Computed values

CsHfO2F (P4/mmm) by HSEsol → V/N 15.1 Å³ per atom
Ag2SnF6 (P-31m) by HSE06 hybrid DFT → computed minimum direct band gap 3.43 eV
NaCu3S2 (P-42m), compare: mixture by DFT (PBEsol) → V_0 (PBEsol) 20.54 Å³ per atom, formation energy calculated with the PBEsol functional -0.366 eV atom⁻¹
Gd2Re2Be15 (R-3m) by r2SCAN meta-GGA → enthalpy of formation -0.10 eV atom⁻¹
Li3MgB2C2 (P3m1) by r2SCAN meta-GGA → bulk modulus B_0 100 GPa
Rb4IBr3 (Pm-3m) by HSE06 hybrid DFT → computed electronic band gap 5.21 eV
BaSrMn2O6 (Fm-3m) by r2SCAN meta-GGA → enthalpy of formation -2.52 eV atom⁻¹
Sc2ThS4 (P2/m) by r2SCAN meta-GGA → net magnetization 0.00 μB/atom
Cs2LaNpO6 (Fm-3m) by r2SCAN, harmonic → lowest optical phonon frequency ω_opt(Γ) in r2SCAN (< 0 if imaginary) 90 cm^-1, highest optical phonon frequency at the Gamma point calculated with r2SCAN without LO/TO splitting 732 cm^-1, lowest phonon frequency at cell-doubling wave vectors from r2SCAN (negative values denote imaginary modes) 68 cm^-1, wavenumber of the largest imaginary mode at the r²SCAN level (written as negative, 0 if absent) 0 cm^-1, maximum phonon frequency (r2SCAN) 732 cm^-1, ⟨ω_ph⟩ (r2SCAN) 238 cm^-1
ScB3O6 (P63/m) by r2SCAN meta-GGA → density ρ 2.23 g cm⁻³, formation energy with respect to competing phases 68 meV atom⁻¹, cohesion energy 6.81 eV atom⁻¹
Mn3Fe4Co (R-3m) by r2SCAN meta-GGA → maximum local magnetic moment 3.58 Bohr magnetons, saturation magnetisation μ_0M_s 2.73 T, Fermi-level spin polarization magnitude 59 %, energy by which FM order is favored over the best competing order 66 meV per magnetic atom
Cs2RbYF6 (Fm-3m) by DFT (PBE) → V/N 23.6 Å³ per atom [observed: volume 22.29 Å³/atom (diffraction)]
Ta4B3C (Cmcm) by DFT (PBE) → density ρ 14.00 g cm⁻³, formation energy with respect to competing phases 22 meV atom⁻¹, cohesion energy 8.14 eV atom⁻¹, total DOS at the Fermi energy 0.35 per eV per atom
KVH3 (Pm-3m) by DFT (PBE) → net magnetization 0.00 μB/atom
Li2MnSe2 (Ibam) by r2SCAN+rVV10 → maximum local magnetic moment 4.17 Bohr magnetons, saturation magnetisation μ_0M_s 0.00 T, energy by which FM order is favored over the best competing order -188 meV per magnetic atom
GaCrTe3 (R3m) by r2SCAN+rVV10 → computed minimum direct band gap 0.96 eV